ZrS2 (R-3m), -1.5% biaxial strain in the (0001) plane / rev-vdW-DF2 / V/N: 23 A^3/atom
Al1 Ga1 In2 Te4 (C2, monoclinic) / r²SCAN / V/N: 36 A^3/atom
ordered Cd0.5Hg0.5S (C2, monoclinic), (010) biaxial strain, ε = +1.2% / r²SCAN / V/N: 23 A^3/atom
Hf1 Mo1 N2 Zr1 (R3m, rhombohedral) / r²SCAN / V/N: 13 A^3/atom
Ba2 O3 Zn1 (Immm, orthorhombic) / MS-PBEl / V/N: 18 A^3/atom; vs observed: Ba2 O3 Zn1 (C2/c): volume = 17.36 Å³/atom (diffraction)
Al1 Ir2 Ti1 (Fm-3m, cubic) / r²SCAN / V/N: 14 A^3/atom
La1 O8 V2 Y1 (I-4, tetragonal) / r²SCAN / V/N: 13 A^3/atom
InTiGa2 (P4/mmm) / MS-B86bl / V/N: 17 A^3/atom
Ti3 W1 (Cmcm, orthorhombic) / r2SCAN+rVV10 / V/N: 16 A^3/atom
barium metatantalate (BaTa2O6) (P-31m, trigonal), (11-20) biaxial strain, ε = -3% / SevenNet-l3i5 (machine-learned potential) / V/N: 16 A^3/atom
Ir1 Rh1 (R-3m, rhombohedral) / r²SCAN / V/N: 14 A^3/atom
Ag5 Al1 (P4/mmm, tetragonal), P = 6 GPa / r2SCAN+SOC / V/N: 16 A^3/atom
Cd3 In3 P3 S2 Se1 (Cm, monoclinic) / HSE06 / V/N: 26 A^3/atom
Al4 As2 In1 P3 (Imm2, orthorhombic), (001) biaxial strain, ε = -2.4% / PBEsol / V/N: 22 A^3/atom
Al8 Co3 Ni1 (Pm-3m, cubic) / PBEsol / V/N: 15 A^3/atom
Ag1 Ba1 Si6 (P4/mmm, tetragonal) / r²SCAN / V/N: 20 A^3/atom